LaScSi2H2 [Amm2, No. 38] / DFT-r2SCAN / calculated band gap 0.00 eV
In2Sb2Te3Se2 [R-3m, No. 166] / DFT-HSE06 / calculated band gap 0.42 eV
Tl2BaF4 [I4/mmm, No. 139] / DFT-HSE06 / calculated band gap 4.45 eV
Rb2InBrCl2 [I4/mmm, No. 139] / DFT-HSE06 / calculated band gap 2.63 eV
Sr4AlGe3 [Pmm2, No. 25] / DFT-r2SCAN / calculated band gap 0.00 eV
ordered PbTe0.5Se0.5 [R-3m, No. 166] / HSE06+D3 / calculated band gap 0.80 eV; vs measured: PbTe0.5Se0.5 (alloy, Fm-3m): band gap = 0.3 eV (300 K, optical gap)
TlPbLaCl6 [P-6] / DFT-HSE06 / calculated band gap 4.15 eV
Li2Pb2Te3 [R-3m, No. 166] / DFT-HSE06 / calculated band gap 1.71 eV